{"formula": "Sr6TeS4Se", "sg": "C2/m, monoclinic", "case": "P = 1 GPa", "xc": "SCAN+rVV10", "calculated minimum direct band gap [eV]": 2.782}
{"formula": "C6H10Cl4N4Pt", "sg": "P-1, triclinic", "xc": "HISS", "electron effective mass [m_e]": 2.35}
{"formula": "Zr3V2S3Se7", "sg": "P3m1, trigonal", "xc": "rev-vdW-DF2", "E_f [eV atom⁻¹]": -1.13}
{"formula": "ordered InP0.8Sb0.2", "sg": "I-4m2, tetragonal", "case": "uniaxially strained by -0.75% along [001]", "xc": "PBE0", "calculated minimum direct band gap [eV]": 1.335}
{"formula": "AlInCaSe4", "sg": "I-4, tetragonal", "case": "(100) plane strained biaxially by +2%", "xc": "B3PW91", "calculated minimum direct band gap [eV]": 3.603}
{"formula": "HfLu2SrO6", "sg": "R-3, rhombohedral", "xc": "HSE06", "E_f [eV atom⁻¹]": -3.49}
{"formula": "TaTi4C5", "sg": "I4/m, tetragonal", "xc": "PBEsol", "remark": "without LO-TO splitting", "highest phonon wavenumber at q = 0 (without LO–TO splitting) [cm⁻¹]": 706}
{"formula": "Zn3Cu2Ni3", "sg": "Immm, orthorhombic", "case": "(001) plane strained biaxially by -1.5%", "xc": "PBEsol", "mean density of states in a window of roughly ±0.2 eV centred on EF [states/eV per atom]": 0.359, "total energy per atom referenced to zero strain [meV atom⁻¹]": 6.079, "mean in-plane stress (negative in compression) [GPa]": -5.699}
{"formula": "Ti3HfBa6O14", "sg": "Amm2, orthorhombic", "case": "with the lattice vectors of Ba6HfZr3O14", "xc": "PBEsol", "electron effective mass [m_e]": 0.72}
{"formula": "ReMgS4", "sg": "Cmmm, orthorhombic", "xc": "TPSS", "remark": "doubtful: it includes the strain energy of another functional's geometry", "E_f [eV atom⁻¹]": -0.34}
{"formula": "Hf3S5Te", "sg": "P3m1", "case": "+4.5% shear strain between [11-20] and [0001]", "xc": "HSE06+D3(BJ)", "calculated electronic band gap [eV]": 0.00}
{"formula": "Ru2Co2GeSi", "sg": "P4mm, tetragonal", "xc": "SevenNet-l3i5 (machine-learned potential)", "remark": "doubtful: the cell is unstable against strain in DFT", "C11 [GPa]": 228.6, "C12 [GPa]": 160.2, "C13 [GPa]": 209.0, "C33 [GPa]": 501.7, "C44 [GPa]": -94.67}
{"formula": "AgSi2As3", "sg": "Cc, monoclinic", "xc": "PET-OMat-S (machine-learned potential)", "min. optical phonon freq. at Γ (imag. as negative) [cm⁻¹]": 36.92}
{"formula": "SnInNiPd", "sg": "P4mm, tetragonal", "case": "uniaxially strained by -2.4% along [001]", "xc": "PET-MAD-S 1.6 (machine-learned potential)", "average volume per atom [A^3/atom]": 17.5}
{"formula": "SnCsSb", "sg": "P6_3mc, hexagonal", "xc": "r2SCAN", "bulk modulus B [GPa]": 23}
{"formula": "Au3Mg", "sg": "I4/mmm", "xc": "r2SCAN", "mean density of states in a window of roughly ±0.2 eV centred on EF [states/eV per atom]": 0.282, "average vF [10⁵ m/s]": 12.34}
{"formula": "TaBaO2", "sg": "C2/m, monoclinic", "xc": "r2SCAN", "calculated electronic band gap [eV]": 0.00}
{"formula": "BiTi2ScO6", "sg": "I4mm, tetragonal", "xc": "MS-B86bl", "mean density of states in a window of roughly ±0.2 eV centred on EF [states/eV per atom]": 0.172, "spin polarization near EF [%]": 80.17, "largest atomic spin magnetic moment [μB]": 0.781}
{"formula": "C14H30Cl2N4O8", "sg": "P1", "case": "at 1 GPa", "xc": "r²SCAN+D3(BJ)", "remark": "doubtful: the cell isn't fully relaxed", "average volume per atom [A^3/atom]": 7.8, "measured": "C14H30Cl2N4O8 (P1) at ambient pressure: volume 8.63 Å³/atom (293 K, diffraction)"}
{"formula": "SnY3Mg2", "sg": "P-3m1, trigonal", "xc": "HSE06", "mean density of states in a window of roughly ±0.2 eV centred on EF [states/eV per atom]": 0.434}
{"formula": "In4SrGe3", "sg": "P4/mmm, tetragonal", "xc": "MS-PBEl", "mean density of states in a window of roughly ±0.2 eV centred on EF [states/eV per atom]": 0.453}
{"formula": "sodium niobate", "sg": "P4mm, tetragonal", "xc": "HSE06", "average volume per atom [A^3/atom]": 12.3, "measured": "NaNbO3 (Pbcm): volume 11.92 Å³/atom (diffraction)"}
{"formula": "AuYOS", "sg": "Cmme, orthorhombic", "xc": "evGW@r²SCAN", "calculated electronic band gap [eV]": 0.98}
{"formula": "VSn2Se6", "sg": "C2/m", "case": "+2% uniaxial strain along [010]", "xc": "r²SCAN+D3(BJ)", "lattice parameter along the a axis [Å]": 19.68, "b-axis length [Å]": 3.779, "c lattice constant [Å]": 5.889, "mass density [g/cm^3]": 5.778, "average nearest-neighbour interatomic distance [Å]": 2.616, "shortest V–neighbor distance in the first coordination shell [Å]": 2.535}
{"formula": "Pb5CdS2Se4", "sg": "P1, triclinic", "xc": "PET-MAD-S 1.6 (machine-learned potential)", "remark": "without LO-TO splitting", "highest phonon wavenumber at q = 0 (without LO–TO splitting) [cm⁻¹]": 194}
{"formula": "ZnNiCo2Mg4", "sg": "R-3m, rhombohedral", "xc": "PBEsol", "remark": "without LO-TO splitting", "highest phonon wavenumber at q = 0 (without LO–TO splitting) [cm⁻¹]": 317}
{"formula": "Cu2CaSiTe3S", "sg": "Pc, monoclinic", "xc": "PBEsol", "remark": "doubtful", "electron effective mass [m_e]": 0.88}
{"formula": "Mo2NbSe2Te4", "sg": "P3m1, trigonal", "xc": "r²SCAN+rVV10", "calculated electronic band gap [eV]": 0.00}
{"formula": "MoHfCa3O7", "sg": "I4mm, tetragonal", "xc": "MACE-MPA-0 (machine-learned potential)", "min. optical phonon freq. at Γ (imag. as negative) [cm⁻¹]": -120.2}
{"formula": "W4Ta3", "sg": "I4/mmm, tetragonal", "xc": "PET-OMat-S (machine-learned potential)", "remark": "without LO-TO splitting", "highest phonon wavenumber at q = 0 (without LO–TO splitting) [cm⁻¹]": 197}
{"formula": "Pt4Pd", "sg": "C2/m, monoclinic", "case": "uniaxially strained by -1% along [010]", "xc": "r2SCAN", "lattice parameter along the a axis [Å]": 9.273, "b-axis length [Å]": 2.752, "c lattice constant [Å]": 6.841, "mass density [g/cm^3]": 19.36, "average nearest-neighbour interatomic distance [Å]": 2.752, "shortest Pd–neighbor distance in the first coordination shell [Å]": 2.752}
{"formula": "Rb3SiTe3", "sg": "C2/m, monoclinic", "xc": "sX-LDA", "calculated minimum direct band gap [eV]": 2.333}